Calculated properties

At the r2SCAN meta-GGA level, Sr3SSe2 [P-3m1] shows an electron band mass of 0.40 mₑ.

At the SCAN level, tetragonal NbNi$_{4}$Al$_{5}$ [#123] shows an average volume per atom of 12.6 Å³/atom.

At the r2SCAN+D3(BJ) level, monoclinic La$_{4}$Pt$_{4}$IBr$_{3}$ [#8] shows an enthalpy of formation of -1.70 eV per atom.

According to rev-vdW-DF2, 2H-SnS2 [P-3m1] (-4.5% biaxial strain in the (0001) plane) has an average volume per atom of 21.8 Å³/atom.

At the DFT (PBEsol) level, beta′-MoO$_{3}$ shows an average volume per atom of 13.6 Å³/atom. When it is measured, the volume is 13.18 Å³/atom (diffraction).

According to DFT-LDA, CaHe2TiF6 [Fm-3m] has a lowest optical phonon frequency at Γ (imaginary shown as negative) of 26.03 cm⁻¹, an average electronic part of the relative permittivity of 2.249, a n$_{avg}$ (long-wavelength limit, mean over directions) of 1.500 and a Δn (n$_{e}$ − n$_{o}$) of 0.000.

At the PET-MAD-S 1.6 (machine-learned potential) level, TiRh5 [Cmmm] (+2% uniaxial strain along [001]) shows an average volume per atom of 14.1 Å³/atom.

According to r2SCAN+rVV10, hexagonal Hf$_{4}$Al$_{3}$ [#191] has an average volume per atom of 18.9 Å³/atom.